First-principles data

compound; symmetry; experiment; functional; remark; result
orthorhombic As₂Sr₂Zn; Cmc2₁; -; r²SCAN+rVV10; -; "first-order pressure coefficient of the electronic gap 57.5 meV/GPa; calculated volumetric deformation potential of the energy gap -2.72 eV; calculated direct band gap deformation potential ∂Eg,dir/∂ln V -2.72 eV; modulus of hydrostatic compression 47.3 GPa"
hexagonal Ca₆NiSb₂; P6̄2m; -; r²SCAN+rVV10; -; "first-order pressure coefficient of the electronic gap -13.1 meV/GPa; calculated volumetric deformation potential of the energy gap 0.51 eV; calculated direct band gap deformation potential ∂Eg,dir/∂ln V 0.66 eV; d ln M/d ln V 0.70; modulus of hydrostatic compression 38.7 GPa"
FeMoTe2; P3m1; -; r²SCAN+rVV10; -; "first-order pressure coefficient of the electronic gap -22.6 meV/GPa; calculated volumetric deformation potential of the energy gap 0.76 eV; calculated direct band gap deformation potential ∂Eg,dir/∂ln V 1.66 eV; d ln M/d ln V 2.47; modulus of hydrostatic compression 33.4 GPa"
rhombohedral Ag₂HfO₆Te; R3; -; r2SCAN; -; "first-order pressure coefficient of the electronic gap -12.3 meV/GPa; calculated volumetric deformation potential of the energy gap 1.07 eV; calculated direct band gap deformation potential ∂Eg,dir/∂ln V 1.26 eV; modulus of hydrostatic compression 86.7 GPa"
orthorhombic B₂BaSe₆; Cmce; -; r2SCAN; -; "first-order pressure coefficient of the electronic gap -78.8 meV/GPa; calculated volumetric deformation potential of the energy gap 1.74 eV; calculated direct band gap deformation potential ∂Eg,dir/∂ln V 1.83 eV; modulus of hydrostatic compression 22.1 GPa"
rhombohedral BiCaO₃; R3; -; r2SCAN; -; "first-order pressure coefficient of the electronic gap 29.4 meV/GPa; calculated volumetric deformation potential of the energy gap -2.78 eV; calculated direct band gap deformation potential ∂Eg,dir/∂ln V -3.24 eV; modulus of hydrostatic compression 94.5 GPa"
CaAl4O7; C2/c; bulk modulus = 123 GPa (single crystal, high-pressure synchrotron single-crystal X-ray diffraction); r2SCAN; -; "first-order pressure coefficient of the electronic gap 43.1 meV/GPa; calculated volumetric deformation potential of the energy gap -5.34 eV; calculated direct band gap deformation potential ∂Eg,dir/∂ln V -5.00 eV; modulus of hydrostatic compression 124 GPa"
NaCl-type sodium hydride; -; bulk modulus = 19.4 GPa (powder, high-pressure X-ray diffraction); r2SCAN; -; "first-order pressure coefficient of the electronic gap 74.0 meV/GPa; calculated volumetric deformation potential of the energy gap -1.80 eV; calculated direct band gap deformation potential ∂Eg,dir/∂ln V -2.28 eV; modulus of hydrostatic compression 24.4 GPa"
triclinic CoNiO₁₂V₄; P1; -; r²SCAN+U; -; "first-order pressure coefficient of the electronic gap -25.1 meV/GPa; calculated volumetric deformation potential of the energy gap 1.67 eV; calculated direct band gap deformation potential ∂Eg,dir/∂ln V 1.49 eV; d ln M/d ln V -0.04; modulus of hydrostatic compression 66.7 GPa"
Bi2Sn2Se5; P-3m1; -; r²SCAN+rVV10; -; "first-order pressure coefficient of the electronic gap -78.2 meV/GPa; calculated volumetric deformation potential of the energy gap 2.94 eV; modulus of hydrostatic compression 37.6 GPa"
hexagonal AlNd₃NiS₇; P6₃; -; r2SCAN; "4f levels left out; 4f moments left out"; "first-order pressure coefficient of the electronic gap -24.3 meV/GPa; calculated volumetric deformation potential of the energy gap 1.56 eV; calculated direct band gap deformation potential ∂Eg,dir/∂ln V 0.99 eV; d ln M/d ln V 0.10; modulus of hydrostatic compression 64.0 GPa"
orthorhombic O₆Sr₃V; Cmc2₁; -; r2SCAN; -; "first-order pressure coefficient of the electronic gap -8.0 meV/GPa; calculated volumetric deformation potential of the energy gap 0.50 eV; calculated direct band gap deformation potential ∂Eg,dir/∂ln V 0.50 eV; d ln M/d ln V 0.13; modulus of hydrostatic compression 62.0 GPa"
trigonal Cl₂IrP; P3m1; -; r²SCAN+rVV10; -; "first-order pressure coefficient of the electronic gap -22.1 meV/GPa; calculated volumetric deformation potential of the energy gap 0.82 eV; calculated direct band gap deformation potential ∂Eg,dir/∂ln V 0.71 eV; modulus of hydrostatic compression 37.0 GPa"
Ba2SeS; I41/amd; -; r²SCAN+rVV10; -; "first-order pressure coefficient of the electronic gap -37.9 meV/GPa; calculated volumetric deformation potential of the energy gap 1.64 eV; calculated direct band gap deformation potential ∂Eg,dir/∂ln V 1.64 eV; modulus of hydrostatic compression 43.4 GPa"
triclinic C₁₂H₁₂F₄O₈Zn; P1̄; -; r²SCAN+rVV10; -; "first-order pressure coefficient of the electronic gap -101 meV/GPa; calculated volumetric deformation potential of the energy gap 1.52 eV; calculated direct band gap deformation potential ∂Eg,dir/∂ln V 1.46 eV; modulus of hydrostatic compression 15.0 GPa"
orthorhombic CsGdMnO₃; Cmcm; -; r²SCAN+U; -; "first-order pressure coefficient of the electronic gap 141 meV/GPa; calculated volumetric deformation potential of the energy gap -5.18 eV; calculated direct band gap deformation potential ∂Eg,dir/∂ln V -0.56 eV; d ln M/d ln V 0.04; modulus of hydrostatic compression 36.8 GPa"
ZnFeIrO6; P-31c; -; r²SCAN+U; -; "first-order pressure coefficient of the electronic gap -5.8 meV/GPa; calculated volumetric deformation potential of the energy gap 0.75 eV; calculated direct band gap deformation potential ∂Eg,dir/∂ln V 0.75 eV; d ln M/d ln V 0.31; modulus of hydrostatic compression 131 GPa"
Ba3P2Se8; P-3m1; -; r²SCAN+rVV10; -; "first-order pressure coefficient of the electronic gap -69.1 meV/GPa; calculated volumetric deformation potential of the energy gap 2.43 eV; calculated direct band gap deformation potential ∂Eg,dir/∂ln V 2.41 eV; modulus of hydrostatic compression 35.2 GPa"
orthorhombic HfO₁₂Sr₄Ti₃; Cmmm; -; r2SCAN; -; "first-order pressure coefficient of the electronic gap 13.3 meV/GPa; calculated volumetric deformation potential of the energy gap -2.43 eV; modulus of hydrostatic compression 183 GPa"
orthorhombic Ba₂GeS₄; Pnma; -; r²SCAN+rVV10; -; "first-order pressure coefficient of the electronic gap -11.1 meV/GPa; calculated volumetric deformation potential of the energy gap 0.41 eV; calculated direct band gap deformation potential ∂Eg,dir/∂ln V 0.41 eV; modulus of hydrostatic compression 36.8 GPa"
tetragonal Ba₂BiCa₂OP; I4mm; -; r²SCAN+rVV10; -; "first-order pressure coefficient of the electronic gap -60.0 meV/GPa; calculated volumetric deformation potential of the energy gap 2.77 eV; calculated direct band gap deformation potential ∂Eg,dir/∂ln V 2.77 eV; modulus of hydrostatic compression 46.2 GPa"
cubic gadolinium oxyhydride; F4̄3m; -; r2SCAN; -; "first-order pressure coefficient of the electronic gap 2.0 meV/GPa; calculated volumetric deformation potential of the energy gap -0.25 eV; calculated direct band gap deformation potential ∂Eg,dir/∂ln V -0.44 eV; d ln M/d ln V 0.02; modulus of hydrostatic compression 128 GPa"
cubic BiO₆SbSr₂; Pn3̄; -; r2SCAN; -; "first-order pressure coefficient of the electronic gap 14.9 meV/GPa; calculated volumetric deformation potential of the energy gap -2.06 eV; calculated direct band gap deformation potential ∂Eg,dir/∂ln V -3.14 eV; modulus of hydrostatic compression 138 GPa"
tetragonal ClTe₂Tl₅; I4/mcm; -; r²SCAN+rVV10; -; "first-order pressure coefficient of the electronic gap -179 meV/GPa; calculated volumetric deformation potential of the energy gap 4.67 eV; calculated direct band gap deformation potential ∂Eg,dir/∂ln V 4.67 eV; modulus of hydrostatic compression 26.1 GPa"